[Boltzmann equation in PET-MAD, on a structure that the potential relaxed and DFT didn't] Be₂SnAs₆ [C2/m, no. 12], temperature: 300: relative coherence contribution to the lattice thermal conductivity at 300 K (BTE, machine-learned potential) = 0.43 %, Γ_4ph/Γ_total of heat-carrying modes (300 K, BTE, ML potential) = 8.3 %, phonon mean free path at 50% cumulative lattice thermal conductivity at 300 K (BTE, machine-learning potential) = 102.4 nm, lattice contribution to the a-axis thermal conductivity at 300 K (MLFF + BTE) = 8.33 W m⁻¹ K⁻¹, b-axis lattice thermal conductivity at 300 K (machine-learned interatomic potential, phonon BTE) = 34.27 W m⁻¹ K⁻¹, phonon thermal conductivity along the c axis at 300 K from the BTE with an ML potential = 12.31 W m⁻¹ K⁻¹
[r2SCAN+U] normal spinel Mg₂TiO₄ [Fd-3m, no. 227]: bulk modulus K = 166 GPa [experiment: bulk modulus = 166 GPa (cubic inverse spinel, powder, 300 K, high-pressure XRD)]
[HSE06+D3] ilmenite-type CdSnO₃: ΔHf = -1.54 eV atom⁻¹
[r2SCAN with independent particles and HSE06's gap, at 589 nm] TiO₂ [Pbcn, no. 60]: double refraction at 589 nm (if that is longer than the direct-gap wavelength) = 0.103, real part of the refractive index at 589 nm (provided the direct gap exceeds the photon energy) = 2.55